DFT results

QSGW run on carbonyl sulphide (space group R3m) finished: calculated minimum direct energy gap = 9.596 eV
DFT (r2SCAN) run on InN (space group P-6m2) (remark: doubtful: the cell is unstable against strain in DFT) finished: C11 = 309.6 GPa, C12 = 105.3 GPa, C13 = 28.78 GPa, C33 = 535.6 GPa, C44 = -38.28 GPa
DFT (r2SCAN) run on MgCdZn2S4 (space group R3m), +1.5% biaxial strain in the (0001) plane, other dimensions held finished: calculated minimum direct energy gap = 2.113 eV
DFT-LDA run on InSeI (space group P3m1) finished: volume = 29 Å3/atom; vs measured: InSeI (I41/a): volume 36.45 Å³/atom (diffraction)
r2SCAN+rVV10 run on Ba1 Se4 Sr1 Tl4 (space group P2/m) finished: volumetric mass density = 6.980 g/cc, average nearest-neighbor distance = 3.071 Å, cell parameter a = 7.772 Å, lattice constant b = 4.480 Å, cell parameter along the c axis = 9.636 Å, lattice parameter β (conventional cell) = 105.6 deg
hybrid DFT (HSE06) run on Mg2 S3 Se1 Zn2 (space group Cmm2) finished: volume = 22 Å3/atom
DFT-LDA run on Co2 Pd1 Pt1 Sn2 (space group P3m1), on the lattice of PdCo2PtGe2 finished: near-Fermi-level density of states (DOS, window half-width ≈ 0.2 eV) = 0.602 states/eV per atom
r2SCAN+SOC run on Bi2 Sn1 Ti6 (space group P-62m) (remark: doubtful: the average over energy may be far from the value at the Fermi level itself, and can even change the other way) finished: near-Fermi-level density of states (DOS, window half-width ≈ 0.2 eV) = 0.705 states/eV per atom
DFT (PBEsol) run on Ru1 V2 (space group I4/mmm) finished: near-Fermi-level density of states (DOS, window half-width ≈ 0.2 eV) = 0.741 states/eV per atom, average v_F = 4.232 10⁵ m/s, shear modulus (VRH average) = 114.7 GPa, Young's modulus (Voigt–Reuss–Hill average) = 299.5 GPa, C11 = 436.4 GPa, C12 = 180.8 GPa
r2SCAN+rVV10 run on H4MnAs3NS6 (space group R3), +2.25% biaxial strain in the (0001) plane finished: harmonic average of the effective mass of holes over crystal directions = 2.082 m₀, maximum local spin moment = 4.440 μB, elastic strain energy = 4.114 meV/atom, mean in-plane stress (negative in compression) = 1.572 GPa
rev-vdW-DF2 run on CrSeSO8 (space group Cm) finished: volumetric mass density = 3.294 g/cc, average nearest-neighbor distance = 1.613 Å, cell parameter a = 8.877 Å, lattice constant b = 7.212 Å, cell parameter along the c axis = 4.627 Å, lattice parameter β (conventional cell) = 97.89 deg
LAK run on In4GaBN6 (space group P3) finished: harmonic average of the effective mass of holes over crystal directions = 0.289 m₀
DFT (PBEsol) run on Co2 Fe1 Mn1 Ni4 (space group Pmm2), -4.5% biaxial strain in the (001) plane, other dimensions held finished: near-Fermi-level density of states (DOS, window half-width ≈ 0.2 eV) = 1.114 states/eV per atom, spin polarisation of the electronic states near the Fermi level = 13.92 %, maximum local spin moment = 2.573 μB, elastic strain energy = 69.13 meV/atom, mean in-plane stress (negative in compression) = -25.76 GPa
AM05 run on Cu1 Fe1 Pt1 (space group Imm2), spins parallel finished: volume = 13 Å3/atom
HISS run on As3 S1 Sc4 (space group Cmmm) finished: volume = 20 Å3/atom
DFT (r2SCAN) run on Al5 Rh2 Ti1 (space group Cm) finished: cell parameter a = 18.33 Å, lattice constant b = 2.951 Å, cell parameter along the c axis = 4.386 Å, volumetric mass density = 5.444 g/cc, average nearest-neighbor distance = 2.552 Å, lattice parameter β (conventional cell) = 92.71 deg
PET-OMat-S (machine-learned potential) run on Nb8Re (space group I4/mmm) finished: min. optical phonon freq. at Γ (imag. as negative) = 106.5 1/cm
hybrid DFT (HSE06) run on Ni1 O4 Pb3 (space group R-3c) finished: net magnetization = 0.2 μ_B/atom
DD-RSH-CAM run on C14H9I (space group Pnma), at 1.5 GPa finished: calculated energy band gap = 4.0 eV
MACE-MPA-0 (machine-learned potential) run on U1 V2 (space group Fd-3m), +1.5% uniaxial strain along [001] (remark: without LO-TO splitting) finished: ω_max(Γ) = 233 1/cm
DFT (r2SCAN) run on Al1 Nb1 O7 Sc2 (space group C2/m), C2/m order with 100% unlike pairs (remark: doubtful) finished: m_e* = 1.90 m₀
MACE-MPA-0 (machine-learned potential) run on Mo3 Ta4 (space group C2/m) finished: shear modulus (VRH average) = 85.66 GPa, Young's modulus (Voigt–Reuss–Hill average) = 232.2 GPa, VRH Poisson's ratio = 0.356, longitudinal wave speed c_L in a polycrystal = 5.202 km/s, speed of sound (shear waves, polycrystal) = 2.463 km/s, Debye temperature (elastic) = 320.9 K
DFT (r2SCAN) run on Ca2 Te3 Y1 (space group P-3m1) finished: volume = 31 Å3/atom
PET-OMat-S (machine-learned potential) run on Ni1 O6 Pt1 Sr2 (space group R-3) (remark: without LO-TO splitting) finished: ω_max(Γ) = 649 1/cm
OFR2 run on Mo3 Nb5 (space group P4/mmm) finished: reflectance (589 nm) = 60.40 %, real refractive index (589 nm) = 3.599, optical extinction coefficient at a wavelength of 589 nm = 3.899, real refractive index (193 nm) = 0.927, optical extinction coefficient at a wavelength of 193 nm = 3.074
DFT (r2SCAN) run on As1 H1 Na1 Sc1 (space group P6_3mc), on the lattice of NaAlAsH finished: C33 = 46.58 GPa, C44 = 25.74 GPa, VRH Poisson's ratio = 0.390, longitudinal wave speed c_L in a polycrystal = 4.548 km/s, speed of sound (shear waves, polycrystal) = 1.930 km/s, Debye temperature (elastic) = 245.0 K
DFT (r2SCAN) run on Hf1 Ni2 Si4 Zr1 (space group P4mm), at 6 GPa finished: near-Fermi-level density of states (DOS, window half-width ≈ 0.2 eV) = 0.564 states/eV per atom
PET-OMat-S (machine-learned potential) run on Al4 B3 Sb7 (space group Imm2) (remark: without LO-TO splitting) finished: ω_max(Γ) = 515 1/cm
DFT (r2SCAN) run on Al2 La1 O6 Y1 (space group P4/mmm) finished: volume = 10 Å3/atom
BEEF-vdW run on Ba6Ni5O15 (space group R32), at 6 GPa finished: maximum local spin moment = 1.485 μB
MS-PBEl run on barium chromate(V) (space group R-3m), +2.25% biaxial strain in the (10-10) plane (remark: doubtful: the cells may differ in a second way, such as a distortion that only some of them made, so their differences needn't come from the stated change) finished: calculated energy band gap = 0.2 eV
MS-B86bl run on Sn2 Te3 (space group R-3m), +3% biaxial strain in the (0001) plane finished: near-Fermi-level density of states (DOS, window half-width ≈ 0.2 eV) = 0.506 states/eV per atom